{"formula": "Ru5PtGa6", "sg": "Immm", "xc": "DFT-r2SCAN", "volume [Å^3/atom]": 13.6}
{"formula": "vanadium diselenide", "sg": "#160", "xc": "r²SCAN+rVV10", "volume [Å^3/atom]": 20.5}
{"formula": "intermetallic Ho8Cu8AuPb7", "sg": "#42", "xc": "DFT-r2SCAN", "volume [Å^3/atom]": 21.8}
{"formula": "manganese(II) hexacyanoferrate(II)", "sg": "#162", "xc": "DFT-r2SCAN", "volume [Å^3/atom]": 13.3}
{"formula": "scandium monobromide", "sg": "#166", "xc": "r²SCAN+rVV10", "volume [Å^3/atom]": 25.8}
{"formula": "strontium magnesium zinc oxide SrMg7Zn4O12", "sg": "#156", "xc": "r²SCANh", "volume [Å^3/atom]": 10.0}
{"formula": "B1-MoN", "sg": "Fm-3m", "case": "no spin", "xc": "DFT-r2SCAN", "volume [Å^3/atom]": 10.1, "measured": "MoN (P63mc): volume 10.01 Å³/atom (diffraction)"}
{"formula": "Co2Pt3", "sg": "I4/mmm", "xc": "DFT-r2SCAN", "volume [Å^3/atom]": 13.8}
{"formula": "intermetallic ZrMnAl", "sg": "#38", "xc": "DFT-r2SCAN", "volume [Å^3/atom]": 17.3}
{"formula": "intermetallic Zr4Ti3", "sg": "#176", "xc": "DFT-r2SCAN", "volume [Å^3/atom]": 20.8}
{"formula": "lithium gadolinium telluride LiGdTe2", "sg": "#166", "xc": "DFT-r2SCAN", "volume [Å^3/atom]": 29.5}
{"formula": "wurtzite-stannite Cu2CdSiSe4", "xc": "DFT-r2SCAN", "volume [Å^3/atom]": 22.4}